Computed values

tetragonal CsPb2Br5 | optB88-vdW | volume: 34.0 Å³/atom
KTaO3 (Pm-3m) | rVV10 | volume: 13.2 Å³/atom; vs measured: volume = 12.69 Å³/atom (298 K, diffraction)
H3PO4 (P2_1/c) | HSE | volume: 11.0 Å³/atom; vs measured: volume = 9.51 Å³/atom (295 K, diffraction)
wurtzite-stannite Cu2CdGeS4 (Pmn21) | HSE06+D3 | volume: 19.3 Å³/atom; vs measured: volume = 19.85 Å³/atom (diffraction)
rock-salt RbF | vdW-DF-cx | volume: 22.6 Å³/atom; vs measured: volume = 22.43 Å³/atom (diffraction)
orthorhombic LaInO3 (Pnma) | HSEsol | volume: 13.7 Å³/atom; vs measured: volume = 13.97 Å³/atom (295 K, diffraction)
Rb2CO3 (P2_1/c) | PBE0 | volume: 18.8 Å³/atom; vs measured: volume = 17.97 Å³/atom (diffraction)
CaF2-type CoSi2 | revTPSS | volume: 12.4 Å³/atom; vs measured: volume = 12.87 Å³/atom (diffraction)
α-As2Te3 (C2/m) | revPBE (remark: it relaxed far from the starting structure) | volume: 46.1 Å³/atom; vs measured: volume = 28.35 Å³/atom (300 K, diffraction)
δ-HfN | rVV10 | volume: 12.0 Å³/atom; vs measured: volume = 11.53 Å³/atom (diffraction)
B2 YAu (Pm-3m) | r2SCAN+D4 | volume: 22.8 Å³/atom; vs measured: volume = 22.54 Å³/atom (diffraction)
Hg7InS6Cl5 (P-1) | GGA-PBEsol | volume: 25.2 Å³/atom; vs measured: volume = 25.02 Å³/atom (293 K, diffraction)
thenardite (Na2SO4) (Fddd) | r2SCAN+rVV10 | volume: 12.2 Å³/atom; vs measured: volume = 12.67 Å³/atom (diffraction)
aragonite CaCO3 (Pnma) | r2SCAN+rVV10 | volume: 11.0 Å³/atom; vs measured: volume = 12.53 Å³/atom (diffraction)
tetragonal BaMoO4 | GGA-PBEsol | volume: 16.4 Å³/atom; vs measured: volume = 16.67 Å³/atom (298 K, diffraction)
Cs2AgF4 (Cmce) | LAK | volume: 21.3 Å³/atom; vs measured: Cs2AgF4 (I4/mmm): volume = 21.27 Å³/atom (diffraction)
Ba2ZnV2O8 (P2_1/c) | LAK | volume: 15.6 Å³/atom; vs measured: volume = 15.12 Å³/atom (diffraction)
Zn2In2S5 (R3m) | GGA-PBEsol | volume: 21.6 Å³/atom; vs measured: volume = 22.00 Å³/atom (diffraction)
cubic NaClO3 | revTPSS | volume: 14.8 Å³/atom; vs measured: volume = 14.05 Å³/atom (diffraction)
spinel LiTi2O4 | AM05 | volume: 10.4 Å³/atom; vs measured: volume = 10.55 Å³/atom (diffraction)
Yb-211 (BaYb2CuO5) | HSE | volume: 13.3 Å³/atom; vs measured: volume = 13.28 Å³/atom (diffraction)
trirutile ZnTa2O6 | r²SCAN | volume: 11.5 Å³/atom; vs measured: ZnTa2O6 (Pbcn): volume = 11.32 Å³/atom (diffraction)
MgB4 (Pnma) | r2SCAN0 | volume: 8.8 Å³/atom; vs measured: volume = 9.04 Å³/atom (diffraction)
Ca2CuO3 (Immm) | GGA-PBE | volume: 12.8 Å³/atom; vs measured: volume = 12.56 Å³/atom (diffraction)
kesterite-type Cu2ZnSnS4 | r2SCAN0 | volume: 19.9 Å³/atom; vs measured: volume = 20.02 Å³/atom (293 K, diffraction)
RbAg2SbS4 (P3221) | optB88-vdW | volume: 26.9 Å³/atom; vs measured: volume = 26.49 Å³/atom (diffraction)
alpha-Ta2C (P-3m1) | rev-vdW-DF2 | volume: 13.8 Å³/atom; vs measured: volume = 13.77 Å³/atom (293 K, diffraction)
tetragonal CsAuI3 perovskite (I4/mmm) | vdW-DF2 | volume: 46.8 Å³/atom; vs measured: volume = 41.49 Å³/atom (297 K, diffraction)
Au2HfAl (Fm-3m) | BEEF-vdW | volume: 18.3 Å³/atom
filled skutterudite LaRu4Sb12 | rVV10 | volume: 25.2 Å³/atom
goslarite (ZnSO4·7H2O) | GGA-PBE | volume: 9.3 Å³/atom
Na2SrGeS4 (R3c) | HSE | volume: 23.6 Å³/atom; vs measured: volume = 23.15 Å³/atom (296 K, diffraction)